First-principles data

With GGA-PBEsol, we obtain for greenockite (cadmium monosulfide) (remark: without LO-TO splitting) a top zone-centre optical mode of 295 cm^-1. Measurements on CdS (F-43m) find a highest zone-centre phonon of 246 cm⁻¹ (film, 4.1 nm, 100 K, in situ resonant Raman).